First-principles data

| compound | symmetry | system | theory | result | measured |
|---|---|---|---|---|---|
| hexagonal ZrNi3Ga2(0001) surface | P63/mmc, no. 194 | - | the study of adsorption in BEEF-vdW (on RPBE's structures) | BEEF-vdW ensemble uncertainty in the H adsorption energy 0.08 eV; BEEF-vdW ensemble uncertainty in the S adsorption energy 0.19 eV; spread of the difference between the H* and S* binding energies across the BEEF-vdW ensemble 0.16 eV | - |
| pyrite-type PtN2 | - | point defect Cr_Pt | the study of a defect (r²SCAN, against HSE06's band edges) | defect formation energy at mid-gap under the most favorable growth conditions -0.38 eV | - |
| Ba2Lu2O5 | Ima2 | - | DFT-r2SCAN | formation energy from the elements -3.37 eV atom⁻¹ | - |
| hexagonal Mn3Ru2Si3 | P63/mcm, no. 193 | - | DFT-r2SCAN | cell volume per atom 13.6 Å3/atom | - |
| orthorhombic TlCuHfS3 | Cmcm, no. 63 | - | r²SCAN+rVV10 | cell volume per atom 20.9 Å3/atom | - |
| hexagonal Ba3Bi2MgO9(11-20) surface | P63/mmc, no. 194 | - | r²SCAN+rVV10 | surface energy σ 1.10 J/m^2 | - |
| monoclinic MnSn(PO4)2 | P21/m, no. 11 | - | DFT-HSE06 | calculated band gap 3.12 eV | - |
| monoclinic Ag2MgGeS4 | Pc, no. 7 | - | r²SCAN+rVV10 | modulus of elasticity in shear 15 GPa; Young's modulus 43 GPa | - |
| monoclinic Cu2GaS3(101) surface | Cc, no. 9 | - | DFT-r2SCAN | surface energy σ 0.58 J/m^2 | - |
| Hf2ZrO | Cc | (010) surface | DFT-r2SCAN | WF 3.68 eV | - |
| Li2SrGeS4 | I-42m | - | DFT-HSE06 | cell volume per atom 21.0 Å3/atom | volume = 20.73 Å³/atom (293 K, diffraction) |
| triclinic MnIn17Mo3O36 | P1, no. 1 | - | DFT-r2SCAN | cell volume per atom 12.2 Å3/atom | - |
| NiMnSc2O6 | P21/c | neutral O vacancy | r²SCAN+U | M_tot(with vacancy) − M_tot(pristine) 2 μ_B | - |
| chalcopyrite-type ZnGeP2 | - | point defect Bi_Ge | r²SCAN, against HSE06's band edges | defect donor level below the conduction band edge 0.95 eV; acceptor ionisation energy (E_A − E_V) 1.49 eV; distance of the deepest charge transition level from the closer band edge 0.94 eV; defect luminescence band maximum 0.77 eV; classical energy barrier to non-radiative capture at the defect 0.86 eV | - |
| rhombohedral Ta3Mo2(0001) surface | R-3m, no. 166 | - | DFT-r2SCAN | surface energy σ 2.94 J/m^2 | - |
| MgPd7Se16O40 | P-1 | - | HSE06+D3 | cell volume per atom 14.3 Å3/atom | - |